Calculated properties

Formula & Symmetry & Case & lab value & Functional & Remark & Result \\
\hline
CsNO3 & P31 & - & a = 10.902, c = 7.74 Å (diffraction) & vdW-DF3-opt2 & - & a 10.766 Å; c 7.637 Å \\
scheelite-type europium(II) tungstate & - & - & - & r2SCANh & - & site-resolved spin magnetic moment of Eu 6.76 Bohr magnetons; site-resolved spin magnetic moment of W 0.03 Bohr magnetons \\
chalcopyrite copper thiogallate & - & - & bulk modulus = 94 GPa (chalcopyrite) & RPBE & - & bulk modulus K 66 GPa \\
monoclinic K2Mo3O10 (dipotassium trimolybdate) & C2/c, #15 & - & - & HSE06 hybrid DFT & - & a 14.230 Å; lattice parameter b 8.246 Å; c 8.827 Å; lattice parameter β 98.79 ° \\
cubic NaBrO3 (sodium bromate) & P213, #198 & - & C44 = 15.06 GPa (single crystal) & rVV10 & - & elastic stiffness c33 66.5 GPa; elastic stiffness c44 17.4 GPa; elastic stiffness c66 17.4 GPa \\
perovskite europium manganite & - & - & - & revPBE+D3 & - & magnetic moment 0.61 μ_B/atom \\
rhombohedral LiCa3OsO6 & R-3c, #167 & - & ordered moment = 2.2 μB (for Os, neutron powder diffraction) & r2SCAN+D4 & - & site-resolved spin magnetic moment of Os 1.31 Bohr magnetons \\
lacunar spinel AlV4S8 & F-43m, #216 & - & - & vdW-DF2 & - & site-resolved spin magnetic moment of V 1.11 Bohr magnetons \\
trigonal CaI2 (calcium diiodide) & P-3m1, #164 & - & formation enthalpy = -533.5 kJ/mol, or -1.843 eV/atom (single crystal, 298 K) & r2SCAN+rVV10 & - & enthalpy of formation -1.85 eV/atom \\
hexagonal LaBr3 & P63/m & on the r2SCAN+rVV10 structure & optical gap = 5.4 eV (10 K, synchrotron luminescence excitation spectra) & TASK & - & calculated Eg 4.07 eV \\
full-Heusler Ni2HfSn & - & - & volume = 15.19 Å³/atom (diffraction) & BEEF-vdW & - & mean atomic volume 15.7 A^3/atom \\
tetragonal NdB4 (neodymium tetraboride) & P4/mbm, #127 & - & volume = 10.56 Å³/atom (diffraction) & HSE06 hybrid DFT & - & mean atomic volume 10.7 A^3/atom \\
orthorhombic ZrSi2 (zirconium disilicide) & Cmcm, #63 & - & - & revPBE & - & elastic stiffness c33 269 GPa; elastic stiffness c44 101 GPa; elastic stiffness c66 104 GPa \\
monoclinic Zn2MoO4(SeO3) & P21, #4 & - & - & r2SCANh & - & calculated Eg 5.13 eV \\
tetragonal barium dicarbide & - & - & a = 4.4, c = 7.06 Å (C11 type) & SCAN & - & a 4.367 Å; c 7.230 Å \\
SrFe12O19 & P63/mmc & - & saturation moment per atom = 0.644 μB (magnetoplumbite) & PBE+D3 & D3 may have made this false & magnetic moment 0.62 μ_B/atom \\
C40 CrSi2 & P6222 & - & a = 4.428, c = 6.369 Å (hexagonal CrSi2 type, 300 K) & BEEF-vdW & - & a 4.397 Å; c 6.348 Å \\
hexagonal PrNi5 & P6/mmm, #191 & - & formation enthalpy = -161 kJ/mol (298 K, uses interpolated dissolution enthalpy for Pr, aluminium solution calorimetry) & rVV10 & - & enthalpy of formation -0.27 eV/atom \\
PbVO3Cl & Pnma & on the r2SCAN+rVV10 structure & band gap = 2.25 eV (powder, diffuse reflectance) & DD-r2SCANH with spin-orbit coupling & - & calculated Eg 3.65 eV \\
tetragonal Hf3Si2 & P4/mbm, #127 & - & - & rVV10 & - & enthalpy of formation -0.70 eV/atom \\
monoclinic KEuSiS4 & P21, #4 & - & - & optB88-vdW & - & enthalpy of formation -1.40 eV/atom \\
grossite (monocalcium dialuminate) & - & - & volume = 12.43 Å³/atom (diffraction) & RPBE & - & mean atomic volume 13.1 A^3/atom \\
X2-yttrium monosilicate & C2/c, #15 & - & volume = 13.32 Å³/atom (diffraction) & HSEsol & - & mean atomic volume 13.1 A^3/atom \\
hexagonal tungsten monocarbide & P-6m2, #187 & - & formation enthalpy = -38.07 kJ/mol (298 K) & SCAN & - & enthalpy of formation -0.08 eV/atom \\
L21-Ni2TiAl & - & - & a = 5.85 Å (L2_1 (Heusler)) & vdW-DF2 & - & a 5.997 Å \\
CeRu2Si2 & I4/mmm & - & a = 4.192, c = 9.78 Å (ThCr2Si2 type) & r2SCAN+D3 & - & a 4.183 Å; c 9.642 Å \\
orthorhombic Bi2I4O13 & P212121, #19 & - & volume = 15.62 Å³/atom (163 K, diffraction) & rVV10 & - & mean atomic volume 16.1 A^3/atom \\
epsilon-iron monosilicide & - & - & shear modulus = 116.5 GPa (ultrasonic interferometry with synchrotron X-rays), Young's modulus = 310 GPa & r2SCAN0 & - & polycrystalline shear modulus G 115 GPa; tensile modulus (isotropic) 270 GPa; Poisson's ratio of a randomly oriented polycrystal 0.179 \\
KY(TeO3)2 & Pnma & - & volume = 17.39 Å³/atom (298 K, diffraction) & LAK & - & mean atomic volume 18.0 A^3/atom \\
cubic CoSb3 (cobalt triantimonide) & Im-3, #204 & - & - & DFT-LDA & - & elastic stiffness c33 217 GPa; elastic stiffness c44 56.3 GPa; elastic stiffness c66 56.3 GPa \\
berthierite (FeSb2S4) & - & - & volume = 21.77 Å³/atom (diffraction) & B3LYP & - & mean atomic volume 26.0 A^3/atom \\
D022 VAl3 & I4/mmm & - & - & r2SCAN+D4 & - & site-resolved spin magnetic moment of V 0.00 Bohr magnetons \\